Simulation summary

Formula; Symmetry; System; Theory; Result; observed
monoclinic Sc4CB; P2/m, #10; -; DFT-LDA; DOS near EF (about ±0.2 eV) 1.093 states/eV per atom; -
MgSc2O; R-3m; -; HSE12s; "DOS near EF (about ±0.2 eV) 0.489 states/eV per atom; average Fermi velocity 3.852 10⁵ m/s"; -
orthorhombic La-Cu-In compound La4CuIn3; Pmm2, #25; -; LDA+SOC; DOS near EF (about ±0.2 eV) 1.068 states/eV per atom; -
trigonal Al2B (aluminum boride); P-3m1, #164; -; WC; DOS near EF (about ±0.2 eV) 0.267 states/eV per atom; -
Nb5Ni; Cmmm; +2% biaxial strain in the (001) plane; MS-PBEl; DOS near EF (about ±0.2 eV) 1.034 states/eV per atom; -
rhombohedral CdGaBiSe (cadmium gallium bismuth selenide); R3m, #160; -; r2SCAN meta-GGA; DOS near EF (about ±0.2 eV) 0.025 states/eV per atom; -
ZrNb2CN2; Imm2; -; r²SCAN+rVV10; DOS near EF (about ±0.2 eV) 0.312 states/eV per atom; -
L12 TiIr3; -; (111) biaxial strain, ε = +2%; optB88-vdW; "DOS near EF (about ±0.2 eV) 0.731 states/eV per atom; average Fermi velocity 4.616 10⁵ m/s"; -
MgMoIr2; P4/mmm; -; HISS; "DOS near EF (about ±0.2 eV) 0.381 states/eV per atom; average Fermi velocity 8.116 10⁵ m/s"; -
cubic Co-Fe-Al compound Co2FeAl; Fm-3m, #225; +0.75% uniaxial deformation along [111]; HSE06 hybrid DFT; "DOS near EF (about ±0.2 eV) 0.487 states/eV per atom; degree of spin polarisation around EF -43.79 %; largest atomic spin magnetic moment 3.182 μB; energy relative to the unstrained structure 0.438 meV per atom; σ_uniaxial (tensile > 0) 1.782 GPa"; CoFe0.5Al0.5 (Pm-3m): ordered moment 2.68 μB (film, 10 nm, for Fe, 300 K, XMCD sum rules)
PdAu2Zn2; R-3m; -1.5% biaxial strain in the (0001) plane, other dimensions held; r2SCAN meta-GGA; "DOS near EF (about ±0.2 eV) 0.201 states/eV per atom; energy relative to the unstrained structure 8.325 meV per atom; avg. in-plane stress (+ = tension) -6.000 GPa"; -
tetragonal ordered Hf2Ge0.5Si0.5; I422, #97; -; r²SCAN+rVV10; DOS near EF (about ±0.2 eV) 0.363 states/eV per atom; -
tetragonal La-Cu-Zn-Ga compound LaCuZnGa2; I-4m2, #119; -; DFT (PBEsol); "DOS near EF (about ±0.2 eV) 0.400 states/eV per atom; isotropic shear modulus μ (Hill approximation) 46.46 GPa; VRH-averaged elastic modulus E 118.9 GPa; elastic modulus C11 164.6 GPa; elastic modulus C12 40.25 GPa; elastic modulus C13 67.18 GPa"; -
tetragonal Ca-La-Ga compound CaLa2Ga3; P4/mmm, #123; +1.2% uniaxial deformation along [001]; DFT-LDA; DOS near EF (about ±0.2 eV) 0.814 states/eV per atom; -
TiRuRhGe; F-43m; on the lattice of MnRuRhGe; r2SCAN meta-GGA; "DOS near EF (about ±0.2 eV) 1.205 states/eV per atom; average Fermi velocity 1.841 10⁵ m/s"; -
trigonal B4N3As; P3m1, #156; -; BLYP; DOS near EF (about ±0.2 eV) 0.122 states/eV per atom; -